- NaClF6 [C2/m]: PBE0 average volume per atom 15.8 Å³/atom
- Li4BO2I3 [P2_1]: PBE average volume per atom 27.0 Å³/atom
- Ca2La3Sb3As [P6_3/mcm]: r²SCAN average volume per atom 30.8 Å³/atom
- LuZrPt2Pb [P4_2/mnm]: r²SCAN average volume per atom 20.5 Å³/atom
- (S3Br3)(AsF6) [P1]: r²SCAN+D4 average volume per atom 20.8 Å³/atom
- Ba3SrF8 [I4/mmm]: PBE0 average volume per atom 19.0 Å³/atom
- GeAsSe [Pnna]: r²SCAN+rVV10 average volume per atom 25.7 Å³/atom; vs experiment: volume 24.94 Å³/atom (diffraction)
- elpasolite Cs2NaBiF6 [Fm-3m]: HSE06 average volume per atom 19.8 Å³/atom; vs experiment: volume 19.40 Å³/atom (diffraction)
- InBr [Cmcm]: HSEsol average volume per atom 31.0 Å³/atom; vs experiment: volume 32.67 Å³/atom (diffraction)
- Li5Ti3O8 [R-3m]: r²SCAN+U average volume per atom 8.9 Å³/atom
- RbNa2H3 [Immm]: r²SCAN average volume per atom 18.3 Å³/atom
- FeN2 [Pnnm], no spin: r²SCAN average volume per atom 7.5 Å³/atom
- Rb2KInH6 [Fm-3m]: r²SCAN average volume per atom 18.1 Å³/atom
- PtGa [Pm-3m]: r²SCAN average volume per atom 14.8 Å³/atom
- Sc4H7 [P-43m]: r²SCAN average volume per atom 9.8 Å³/atom
- Cs2HfTe3 [Cmcm], NSP calculation: PBE average volume per atom 46.6 Å³/atom
- Ni2AlSbO6 [R3]: r²SCAN+U average volume per atom 10.0 Å³/atom
- Na2CdO2 [C2]: r²SCAN average volume per atom 14.2 Å³/atom
- 2H-BaMnO3 [P63/mmc]: PBE average volume per atom 13.8 Å³/atom; vs experiment: volume 13.54 Å³/atom (diffraction)
- MoO2Br2 [Cc]: r²SCAN+rVV10 average volume per atom 22.4 Å³/atom
- LuI3 [P6_3/mmc]: HSE06+D3 average volume per atom 43.7 Å³/atom
- NaTl2IrF6 [Fm-3m]: r²SCAN average volume per atom 15.4 Å³/atom
- Cs2SnBr2Cl4 [I4/mmm]: r²SCAN+rVV10 average volume per atom 31.8 Å³/atom
- Mn3ReO6 [P1]: r²SCAN+U average volume per atom 11.3 Å³/atom
- TmCo2ScO6 [Pmc2_1]: PBE average volume per atom 9.8 Å³/atom
- NaTiF4 [Cmmm]: r²SCAN average volume per atom 13.1 Å³/atom; vs experiment: NaTiF4 (Pbcn): volume 13.21 Å³/atom (diffraction)
- hexagonal EuCl3: r²SCAN average volume per atom 25.2 Å³/atom
- CaV2O5 [Cmcm]: r²SCAN+rVV10 average volume per atom 14.2 Å³/atom
- Yb4Bi3 [I-43d]: r²SCAN+rVV10 average volume per atom 29.9 Å³/atom
- Pt2C2O2Cl3 [P1], NSP calculation: r²SCAN+D4 average volume per atom 20.0 Å³/atom
- GeSi2O6 [C2]: PBE average volume per atom 13.6 Å³/atom
- Y6Co6Ni16Al [Fm-3m]: r²SCAN average volume per atom 14.1 Å³/atom